Computed values

r²SCAN predicts that Th4N2Bi2SO (space group C222) (+1% biaxial strain parallel to (100)) has a volume of 23.8 Å³ per atom.
r²SCAN gives Ga2Al3P5 (space group R3m) (+2.4% uniaxial strain along [11-20]) a volume of 20.6 Å³ per atom.
MS1 gives BaSrSnS4 (space group P2_1/m) a mean electron mass of 0.60 electron masses.
PBE+U predicts that Gd8Hf2CuSb5 (space group I422) has a volume of 26.2 Å³ per atom.
WC predicts that Co4AuGa5 (space group P4/mmm) has a net moment of 0.08 μB per atom.
BEEF-vdW gives VCo2 (space group Immm) a net moment of 0.52 μB per atom.
PBEsol gives KAuPSe3 (space group C2/m) a calculated band gap of 0.70 eV. Experiment gives KAuPSe3 (C2/m) a band gap of 1.93 eV (powder, 295 K, diffuse reflectance absorption edge).
HSE06 predicts that Ni5Al6 (space group Immm) (+2% biaxial strain parallel to (001)) has a calculated band gap of 0.00 eV.
WC gives RuFe2ZnC (space group P4/mmm) (+3.6% strain applied along the [001] axis) a density of states within about 0.2 eV of the Fermi level of 0.647 states/eV per atom, a spin polarisation near the Fermi level of -56.52 %, a largest spin moment on one atom of 1.759 μB, an energy relative to the unstrained cell of 18.82 meV/atom and a uniaxial stress, positive in tension of 14.60 GPa.
HSE06 gives Sc2GeS4 (space group Fd-3m) a mean electron mass of 0.60 electron masses.
HISS gives RuN3O3Br (space group P6_3mc) (in the FeN3O3Br lattice) (remark: doubtful) a mean electron mass of 9.27 electron masses.
PET-OMat-S (machine-learned potential) predicts that Ti2Ag3 (space group I4/mmm) (at 5 GPa) has a volume of 16.8 Å³ per atom.